Formula  Space group  Case  experimental value  Theory  Remark  Result
Co2NiPO7  Cm  -  -  r2SCAN meta-GGA  -  largest spin moment on one atom 2.910 μB
NiHfO₃  R3c  -  -  GGA-PBEsol  -  largest spin moment on one atom 1.383 μB
La₃Mn₂Co₇Ga₆  Cmmm  -  -  GGA-PBE  -  largest spin moment on one atom 2.830 μB
CsCrS₂  R-3m  -  -  HSE06 hybrid DFT  -  largest spin moment on one atom 2.894 μB
Co₆Cd₄B  P6₃/mmc  -  -  GGA-PBE  -  largest spin moment on one atom 1.150 μB
ordered TiCl₁.₅I₁.₅  Pm  under uniaxial strain of +2.25% in the [010] direction  -  PBE+D3(BJ)  -  largest spin moment on one atom 0.000 μB; energy relative to the unstrained cell 2.197 meV/atom; uniaxial stress, positive in tension 1.209 GPa; density of states within about 0.2 eV of the Fermi level 0.427 states/eV per atom
Mn₃Ta₄O₁₃  Cm  -  -  PBE+U  -  largest spin moment on one atom 4.590 μB
HfVSn₂S₈  C2/m  -  -  HSE06 hybrid DFT  -  largest spin moment on one atom 0.954 μB
Li₁₂ReMoN₈  P-4m2  -  -  r2SCAN meta-GGA  -  largest spin moment on one atom 0.590 μB
LiSrMn₂F₈  I422  -  -  r2SCAN meta-GGA  -  largest spin moment on one atom 4.210 μB
CsCrP₂Se₇  C2  -  -  HSEsol  -  largest spin moment on one atom 3.097 μB
KCoO₂  Cmme  +2% isotropic strain within the (110) plane  -  LDA+U  -  largest spin moment on one atom 2.874 μB
Eu₃Sb₅O₁₂  I-43m  -  -  r²SCAN0  -  largest spin moment on one atom 5.909 μB
Mg₄GdCu  Cmmm  -  -  PBE+U  -  largest spin moment on one atom 6.970 μB
Rb₂Ni₃HfF₁₂  R-3m  -  -  PBE+U  -  largest spin moment on one atom 1.840 μB
Pb₅Ti₃Mn₂O₁₅  Pmm2  -  -  r2SCAN meta-GGA  -  largest spin moment on one atom 2.890 μB
MnBiSbS₄  -  2D sheet  -  GGA-PBEsol  -  largest spin moment on one atom 4.123 μB
ScBiFe2O6  R3  -  -  GGA-PBE  -  largest spin moment on one atom 3.553 μB
H₄FeMnO₄  P2/m  -  -  r²SCAN+rVV10  not the ground state  largest spin moment on one atom 4.275 μB
YTiAl₂O₆  I-42m  fixed YLuAl₂O₆ cell  -  PBEsol0  -  largest spin moment on one atom 0.766 μB
ScBiMn₂O₆  R3  under uniaxial strain of +3.6% in the [0001] direction  -  PBE0  -  largest spin moment on one atom 4.337 μB
monoclinic double perovskite Pb₂CoTeO₆  P2₁/c  -  ordered moment 2.43 μB (monoclinic ordered double perovskite, for Co, 5 K, neutron powder diffraction)  PBE+U  -  largest spin moment on one atom 2.720 μB
AgMnAsO₄  P-1  -  -  r2SCAN meta-GGA  -  largest spin moment on one atom 4.550 μB
H₂NiSO₅  C2/c  [001] axis strained by +2%, remaining dimensions unchanged  -  DFT-LDA  -  largest spin moment on one atom 1.600 μB
MnGa4  Im-3m  -  ordered moment 0.8 μB (cubic PtHg4 type, for Mn, 1.5 K, neutron powder diffraction)  GGA-PBEsol  -  largest spin moment on one atom 1.187 μB
Eu₂Ag₂Pb  P4₂/mnm  -  -  PBE+U  -  largest spin moment on one atom 6.760 μB
Cs₃Fe₂F₇  I4/mmm  -  -  PBE+U  -  largest spin moment on one atom 3.770 μB
PtCoIr2O6  P2/m  -  -  r2SCAN meta-GGA  -  largest spin moment on one atom 2.640 μB
La₂YCr₂Pb₇  Cmmm  -  -  GGA-PBE  -  largest spin moment on one atom 3.420 μB
Zr₂Mn₃P₃  Ama2  -  -  GGA-PBE  -  largest spin moment on one atom 2.810 μB
LiCrS₂  P-3m1  fixed LiTiS₂ cell  unstrained LiCrS2 (P-3m1): ordered moment 2.26 μB (powder, for Cr, neutron diffraction)  r2SCAN meta-GGA  -  largest spin moment on one atom 2.977 μB
Mn₂Fe₂Nb₂O₉  P-3c1  -  -  PBE+U  -  largest spin moment on one atom 4.600 μB